Calculated properties

Hf3S4Se2 (space group C2/m), sheet, 1 layer / PBE+D3(BJ) / calculated band gap E_g 0.76 eV
Sn3GeSe8 (space group P-3m1), sheet, 2 layers / HSEsol / calculated band gap E_g 0.85 eV
In2PSb (space group R3m), (11-20) surface, 4.4 Å film / PBEsol / calculated band gap E_g 1.53 eV
2H-molybdenum ditelluride (space group P63/mmc, hexagonal), isolated sheet, 2 layers / HSE06@PBE / calculated band gap E_g 1.37 eV [expt.: MoTe2 (P63/mmc): optical gap 1.19 eV (film, 1 layer, 2 K, photoluminescence)]
AuNa2Sb (space group Cmcm, orthorhombic) / HSE06@PBE / calculated band gap E_g 0.69 eV
CoPd (space group C2/m, monoclinic), (0 0 1) facet, 8.7 Å film / PBEsol / calculated band gap E_g 0.00 eV [expt.: bulk Pd0.5Co0.5 (alloy): band gap 0 eV (metallic, no gap)]
Al5PAs4 (space group Imm2) / PBE0@PBE / calculated band gap E_g 2.70 eV
C2N5Ti7 (space group C2/m, monoclinic), (0 0 1) facet, 13.2 Å film / RPBE / calculated band gap E_g 0.00 eV
magnesium metasilicate (space group C2/m, monoclinic), (1 0 0) facet, 12.3 Å film / PBEsol / calculated band gap E_g 4.52 eV [expt.: bulk MgSiO3 (enstatite, Pbca): band gap 8.8 eV (300 K, normal-incidence specular reflectance)]
CuPt-ordered GaInSb2, (11-20) facet, 6.7 Å film / LDA / calculated band gap E_g 0.00 eV [expt.: bulk Ga0.5In0.5Sb (alloy, F-43m): band gap 0.34 eV]
N2TiZr (space group Pmmn, orthorhombic) / r2SCAN+rVV10 / calculated band gap E_g 0.00 eV
rocksalt sodium fluoride / HSE06@PBE / calculated band gap E_g 9.06 eV [expt.: band gap 11.5 eV (approximate value)]